Simulation summary

According to r2SCAN, lithium dichromate (Li<sub>2</sub>Cr<sub>2</sub>O<sub>7</sub>) (space group C2/c, no. 15) has an elastic shear modulus of 21 GPa and a Young's modulus E of 52 GPa.
According to r2SCAN, TlPd<sub>3</sub>O<sub>4</sub> (space group Fm-3m, no. 225) has a theoretical bandgap of 1.41 eV.
According to r2SCAN, Nd<sub>2</sub>Ni<sub>2</sub>Rh (space group Cmce, no. 64) has a cell volume per atom of 19.1 Å3/atom.
At the r2SCAN level, high-temperature clinoenstatite (MgSiO3) (space group C2/c) shows a cell volume per atom of 10.8 Å3/atom. In the lab, MgSiO3 (Pbca) shows a volume of 10.41 Å³/atom (diffraction).
At the r2SCAN level, the (211) surface of TiIrGe (space group Ima2) shows a surface energy of 1.72 J/m2.
At the r2SCAN+rVV10 level, MnRhAl<sub>2</sub> (space group P4/mmm, no. 123) shows a B<sub>0</sub> of 136 GPa.
At the r2SCAN+U level, thortveitite-type manganese pyrovanadate(021) shows a surface energy of 0.71 J/m2.
At the r2SCAN level, SrNi<sub>4</sub>Sn<sub>2</sub> (space group I4/mcm, no. 140) shows a B<sub>0</sub> of 111 GPa.
According to r2SCAN+rVV10, Sc<sub>2</sub>GeSe(001) (space group I4<sub>1</sub>/amd, no. 141) has a surface energy of 0.92 J/m2.
At the a fit to the RPA's screening (on r2SCAN's bands) level, RbInTe2 (space group I4/mcm) shows an inverse range of the dielectric screening of 1.14 Å⁻¹.
According to an optimally tuned hybrid (PBE-based), LiSi<sub>2</sub>N<sub>3</sub> (space group Cmc2<sub>1</sub>, no. 36) has a min. direct gap minus E<sub>g</sub> (optimally tuned hybrid DFT) of 0.48 eV, an optimally tuned short-range exact-exchange fraction of 29.5 % and a ⟨r²⟩ − ⟨r⟩² of the Wannier function used for tuning of 1.34 Å².
According to r2SCAN+U+rVV10, CuMgP<sub>2</sub>O<sub>7</sub>(100) (space group P-1, no. 2) has a surface energy of 0.70 J/m2.
At the r2SCAN level, MgPtSi(210) (space group Pnma, no. 62) shows a workfunction of 4.33 eV.
At the r2SCAN level, Sr<sub>3</sub>P<sub>3</sub>N<sub>7</sub> (space group P2/c, no. 13) shows an elastic shear modulus of 55 GPa and a Young's modulus E of 140 GPa.
At the r2SCAN level, the (10-17) surface of LiGdS2 (space group R-3m) shows a surface energy of 0.49 J/m2.
According to r2SCAN, BaNi<sub>2</sub>Zn (space group Pmma, no. 51) has an elastic shear modulus of 29 GPa and a Young's modulus E of 72 GPa.
At the r2SCAN level, ordered Mg<sub>0.2</sub>Zn<sub>0.8</sub>O(010) (space group Cmc2<sub>1</sub>, no. 36) shows a VBM depth below vacuum of 5.78 eV.
At the r2SCAN level, Co<sub>7</sub>ZnSi<sub>16</sub> (space group Fm-3m, no. 225) shows a theoretical bandgap of 0.00 eV.
At the r2SCAN level, orthorhombic GdVO<sub>3</sub>(001) shows a surface energy of 1.58 J/m2.
At the r2SCAN+U level, Lu<sub>24</sub>Cu<sub>7</sub>TiO<sub>48</sub> (space group P1, no. 1) shows a theoretical density of 9.27 g/cm^3 and a formation energy with respect to competing phases of 49 meV per atom.
At the HSE06 level, K2NiF4-type rubidium tetrafluorozincate shows a net spin moment of 0.00 μB per atom.
According to r2SCAN, Gd<sub>7</sub>Ni<sub>8</sub>AlO<sub>16</sub> (space group P-1, no. 2) (remark: the magnetic order is undecided) has a site magnetic moment (max.) of 6.85 Bohr magnetons, a magnetization of 0.99 T and an energy change from FM to the most stable non-FM ordering of -8 meV per magnetic atom.
At the r2SCAN level, PdAg<sub>6</sub>(11-20) (space group R-3m, no. 166) shows a workfunction of 4.40 eV.
According to r2SCAN, Co<sub>4</sub>MnS<sub>8</sub>(20-1) (space group C2/m, no. 12) has a workfunction of 4.93 eV.
According to r2SCAN, Sc<sub>5</sub>Rh<sub>4</sub>Ge<sub>10</sub> (space group P4/mbm, no. 127) has a cell volume per atom of 17.6 Å3/atom.
According to HSE06, orthorhombic LaGaO3 (space group Pnma) (remark: without LO-TO splitting) has a highest Γ-point phonon frequency of 709 cm-1.
At the r2SCAN+rVV10 level, zirconium molybdate (ZrMo<sub>2</sub>O<sub>8</sub>) (space group P-3m1, no. 164) shows a formation energy of -2.53 eV per atom.
According to r2SCAN, AcSn<sub>5</sub> (space group Immm, no. 71) has a formation energy of -0.33 eV per atom.
According to r2SCAN+U, Y7Mn8SbTe8O48 (space group P-1) has a B<sub>0</sub> of 150 GPa.
According to r2SCAN, Al<sub>3</sub>BC<sub>3</sub> (space group P6<sub>3</sub>/mmc, no. 194) has a cell volume per atom of 11.3 Å3/atom.
According to r2SCAN+rVV10, Ge<sub>3</sub>AsTe<sub>6</sub> (space group P2<sub>1</sub>/m, no. 11) has a net spin moment of 0.00 μB per atom.
According to r2SCAN+U, Li<sub>5</sub>Mn<sub>2</sub>Fe<sub>3</sub>O<sub>10</sub> (space group C2/c, no. 15) has a B<sub>0</sub> of 136 GPa.